Simulation summary

GaAl2Sb3 in Cc
functional: r²SCAN
formation energy: -0.25 eV/atom

Hf1 Ir2 Sn2 Zr1 in Pmn2₁
functional: DFT-LDA
density of states within about 0.4 eV of the Fermi level: 0.496 states/eV per atom

Fe1 Zn2 in I4₁/amd
functional: GGA-PBEsol
transverse speed of sound in a polycrystal: 2.450 km/s
elastic Debye temperature: 353.1 K

ordered ZnS₀.₆Se₀.₄ in Imm2
functional: MACE-MPA-0 (machine-learned potential)
formation energy: -0.77 eV/atom

IrAsTe, (010) film, about 12 Å thick, with Se for the outermost Te
functional: optB86b-vdW
electron affinity: 4.77 eV

Hf1 S2 in R3̄m, 2D form, 3 layers
functional: rVV10
cleavage energy: 0.36 J/m2

La3 Mg1 Y2 in P4/mmm
functional: GGA-PBEsol
lattice constant a: 3.623 Å
lattice constant c: 14.57 Å
density: 5.373 g/cm³
mean distance to the nearest neighbour: 3.495 Å
shortest distance between two atoms: 3.419 Å

Gd1 K1 S2 in R3̄m
functional: TASK
computed widest gap near the Fermi level: 3.193 eV
computed gap between filled and empty levels: 3.193 eV
measured: Gd1 K1 S2 (R-3m): band gap = 3.76 eV (doped, band edge in photoluminescence excitation)

RbCO2 in Pbam, (010) surface, 5.6 Å film
functional: r²SCAN
work function: 3.60 eV

ScWCr4 in F-43m, neutral Cr vacancy, 24-atom cell, from the pure elements
functional: r²SCAN+rVV10
formation energy: 3.16 eV

ZrTi2TaN4 in P2/m
functional: r²SCAN+SOC
density of states within about 0.4 eV of the Fermi level: 0.408 states/eV per atom

Br6 Cs2 U1 in Fm3̄m
functional: r²SCAN
largest spin moment on one atom: 2.128 μB

Ba1 Cu2 Ge2 Y1 in P3̄m1, La on the Ba site (La_{Ba}), 1 in 4
functional: SG4
density of states within about 0.4 eV of the Fermi level: 0.425 states/eV per atom

Ir1 Li1 Sn4 in Fmmm, Ag on the Li site (Ag_{Li}), 1 in 4
functional: HSE
remark: doubtful: it includes the strain energy of another functional's geometry
substitution energy: 1.29 eV

Mg3 O4 V1 in P2/c, neutral O vacancy (Vac_{O}) (next to 4 Mg and 2 V), 32-atom cell, from the pure elements
functional: GGA-PBEsol
formation energy: 5.83 eV

Al1 Hf1 Ni1 Pd1 in P3̄m1, neutral Al self-interstitial (Alᵢ), 32-atom cell
functional: DFT-LDA
density of states within about 0.4 eV of the Fermi level: 0.529 states/eV per atom

Ni3Si4 in C2/m
functional: HSE
remark: doubtful: it includes the strain energy of another functional's geometry
formation energy: -0.40 eV/atom

Ir3 Zn1 in I4/mmm
functional: GGA-PBEsol
density of states within about 0.4 eV of the Fermi level: 0.619 states/eV per atom

Ru3FeGa2 in P4/mmm, Ge substituting for Ga, 1 in 8
functional: PET-OMat-S (machine-learned potential)
substitution energy: 0.00 eV

tetragonal SrHfO3 in I4/mcm
functional: M08-HX
computed widest gap near the Fermi level: 8.681 eV
computed gap between filled and empty levels: 8.681 eV
measured: SrHfO3 (cubic perovskite, Pm-3m): band gap = 6.1 eV

S5 Te1 Zn6 in C2, (100) surface plane, 5.8 Å film
functional: r²SCAN
surface energy: 0.56 J/m2

CaAuAl in P4/nmm, (100) surface, 19.3 Å film
functional: PET-OMAD-S (machine-learned potential)
surface energy: 0.95 J/m2

Al1 Ga3 N2 P2 in R3m, (112̄0) surface plane, 8.8 Å film
functional: DFT-LDA
ionization energy: 5.24 eV

C2 Hf5 N4 Ti1 in P3̄m1
functional: HISS
density of states within about 0.4 eV of the Fermi level: 0.199 states/eV per atom

Co5 Ir1 in P6̄2m, Mn on the Co site (Mn_{Co}) (next to 9 Co and 3 Ir), 1 in 30
functional: r²SCAN
density of states within about 0.4 eV of the Fermi level: 0.838 states/eV per atom
spin polarisation near the Fermi level: -60.56 %
net spin moment of the cell: 60.47 μB
largest spin moment on one atom: 3.461 μB

Fe4 Mn1 Ni5 in P4/m, (101) surface plane, 8.9 Å film
functional: r²SCAN+rVV10
density of states within about 0.2 eV of the Fermi level: 0.594 states/eV per atom
spin polarisation near the Fermi level: -50.52 %
largest spin moment on one atom: 3.800 μB

Al1 O1 Sr3 in Pm3̄m
functional: GGA-PBEsol
bulk modulus: 43 GPa

La2ZnGa2 in C2/m, neutral H interstitial, 30-atom cell, from the pure elements
functional: PET-OMAD-S (machine-learned potential)
formation energy: -0.71 eV

Ti11PbAl4O2 in P4mm, middle pair
functional: GGA-PBEsol
interaction energy of the pair (negative for attraction): 0.037 eV

Pt4 Rh3 in Fmmm
functional: GGA-PBEsol
density: 17.97 g/cm³
mean distance to the nearest neighbour: 2.695 Å
mean distance from Pt to its 12 nearest neighbours: 2.749 Å

YCuSi in P4/nmm, Pb substituting for Si, 1 in 8
functional: GGA-PBEsol
substitution energy: 1.08 eV

BaZn3Ga in I4mm, (100) surface, 9.0 Å film
functional: GGA-PBEsol
work function: 3.50 eV